Calculations on rutile-type FeF2 with DFT (PBE) yield a cell volume per atom of 12.5 Å^3/atom. In the lab, it shows a volume of 12.16 Å³/atom (diffraction).
Calculations on CaMn2PAs (P3m1) (at 2 GPa) with DFT (PBEsol) yield a net magnetic moment μ of 0.02 μB per atom.
With DFT (r2SCAN), we obtain for ZrSiC2 (P3m1) (-1.6% biaxial strain in the (0001) plane) a strain along the (0001) plane normal of 0.783 %.
With PET-OMat-S+D3(BJ) (machine-learned potential), we obtain for rhombohedral SrTiO3 (R3m, #160) (ε_biax = +2.25% in the (11-20) plane) an E_strained − E_unstrained of 10.17 meV per atom and an average of the two in-plane principal stresses (tension taken as positive) of 5.701 GPa.
Calculations on trigonal TaWSSe3 (P3m1, #156) with DFT (PBEsol) yield a density of states within about 0.2 eV of the Fermi energy of 0.444 states/eV per atom.
With DFT (PBEsol), we obtain for a nanosheet of Cd2SSe (remark: doubtful) an E_vac − E_CBM of 4.63 eV.
Calculations on tetragonal RbCu4Te3 (P4/mmm, #123) with PET-MAD-S 1.6 (machine-learned potential) yield a modulus of rigidity (Hill average) of 9.08 GPa, a modulus of elasticity (Hill average) of 25.26 GPa, a C11 of 57.87 GPa, a C12 of 24.96 GPa, a C13 of 32.35 GPa and a C33 of 49.53 GPa.
Calculations on monoclinic Cs4Cr2S5 (Cm, #8) with DFT (LDA) (remark: doubtful) yield a harmonic mean of the directional hole effective masses of 3.972 m₀.
Calculations on rhombohedral Zr3Ge3N8 (R-3m, #166) with DFT (PBE) yield a cell volume per atom of 12.2 Å^3/atom.
Calculations on tetragonal Fe8Co7Ni (P4/mmm, #123) (ε_biax = -3% in the (001) plane, all other strains zero) with r2SCAN+rVV10 yield a net magnetic moment μ of 2.29 μB per atom.
Calculations on triclinic Si11GeN16 (P1, #1) (ε_[001] = +1%, uniaxial) with GFN1-xTB (tight binding) yield an E_strained − E_unstrained of 0.832 meV per atom and a uniaxial stress σ (positive in tension) of 2.326 GPa.
Calculations on orthorhombic ZrTi3Si2Ge2 (Pmm2, #25) (at a pressure of 12 GPa) with DFT (PBE) yield a cell volume per atom of 14.9 Å^3/atom.
With optB88-vdW, we obtain for tetragonal RuPt2Ni3Si6 (P4mm, #99) a cell volume per atom of 13.4 Å^3/atom.
Calculations on orthorhombic Sn3GeO8 (Immm, #71) (ε_[010] = +1.5%, uniaxial) with rigid-ion Morse (force field) yield an E_strained − E_unstrained of 2.720 meV per atom and a uniaxial stress σ (positive in tension) of 5.063 GPa.
Calculations on α-Sr2VO4 (I4/mmm) with DFT (PBEsol) yield a net magnetic moment μ of 0.11 μB per atom.
Calculations on ZrSnGe4Si2O16 (Cm) (-0.8% uniaxial strain along [001]) with rigid-ion Morse (force field) yield an E_strained − E_unstrained of 0.653 meV per atom and a uniaxial stress σ (positive in tension) of -2.671 GPa.
Calculations on tetragonal TlNaCl2 (P4/mmm, #123) with DFT (PBEsol) yield a ΔHf of -1.32 eV atom⁻¹.
Calculations on rhombohedral MgZn3S4 (R-3m, #166) with hybrid DFT (HSE06) yield a calculated energy band gap of 1.35 eV. Experiment gives Zn0.75Mg0.25S (alloy, P63mc) a band gap of 3.95 eV (film, 300 K, optical transmission).
With MACE-MPA-0 (machine-learned potential), we obtain for Cr3FeSi4 (R3) a cell volume per atom of 12.2 Å^3/atom.
With DFT (PBE), we obtain for cubic V3WNi2C (Fd-3m, #227) a ΔHf of -0.23 eV atom⁻¹.
With rev-vdW-DF2, we obtain for orthorhombic W2Ta (Fmmm, #69) a density of states within about 0.2 eV of the Fermi energy of 0.443 states/eV per atom and an average band velocity magnitude at EF of 7.792 10⁵ m/s.
Calculations on hexagonal W5MoN6 (P-6m2, #187) (ε_biax = +0.5% in the (0001) plane) with DFT (PBE) yield an a-axis length of 2.885 Å, a unit-cell edge length c of 17.36 Å, a ρ_calc of 14.59 g/cc, a nearest-neighbor distance averaged over all atoms of 2.193 Å, a shortest Mo–X distance (X in the first shell) of 2.244 Å and a largest Mo–ligand distance in the first coordination shell of 2.244 Å.
Calculations on rhombohedral Zn5S3Se2 (R3m, #160) with DFT (LDA) yield a ΔHf of -0.75 eV atom⁻¹.
Calculations on tetragonal SbSe3 (P4/mmm, #123) with PBE+D3(BJ) yield a density of states within about 0.2 eV of the Fermi energy of 0.562 states/eV per atom.
Calculations on orthorhombic In3GaP4 (Amm2, #38) (C2 atomic arrangement) with AM05 (remark: doubtful: it includes the strain energy of another functional's geometry) yield a ΔHf of -0.24 eV atom⁻¹.
With EAM (force field), we obtain for orthorhombic TaW (Cmmm, #65) (ε_biax = +2.4% in the (001) plane, all other strains zero) an E_strained − E_unstrained of 31.79 meV per atom and an average of the two in-plane principal stresses (tension taken as positive) of 11.89 GPa.
With DFT (LDA), we obtain for wurtzite GaAs a modulus of rigidity (Hill average) of 45.37 GPa, a modulus of elasticity (Hill average) of 112.9 GPa, a C11 of 140.3 GPa, a C12 of 47.39 GPa and a C13 of 30.78 GPa. When GaAs (F-43m) is measured, the shear modulus is 48.7 GPa. When GaAs (zincblende, F-43m) is measured, the Young's modulus is 120 GPa.
Calculations on SnGe (R-3m) with DFT (PBE) (remark: without LO-TO splitting) yield a highest optical phonon frequency at Γ of 237 cm^-1.
With DFT (PBE), we obtain for a sheet of AlN (-0.8% biaxial strain in its plane) an E_vac − E_CBM of 2.37 eV.
With PET-OMat-S (machine-learned potential), we obtain for α-GeTe (R3m) (remark: without LO-TO splitting) a highest optical phonon frequency at Γ of 147 cm^-1. Measurements on it find a highest zone-centre phonon of 122 cm⁻¹ (rhombohedral, A1 mode, Raman).
Calculations on tetragonal Cs2CaH2Cl2 (P4/mmm, #123) (with the lattice vectors of Rb2CaH2Cl2) with r2SCAN+D3(BJ) yield a nearest-neighbor distance averaged over all atoms of 2.695 Å and an average of the 8 shortest interatomic distances from the Cs site of 3.267 Å.
Calculations on h-ScN (P63/mmc) (-1% uniaxial strain along [0001]) with revPBE+D3(BJ)-ATM yield a calculated direct band gap of 1.180 eV. Experiment gives unstrained ScN (rock-salt, Fm-3m) a smallest direct gap of 2.1 eV.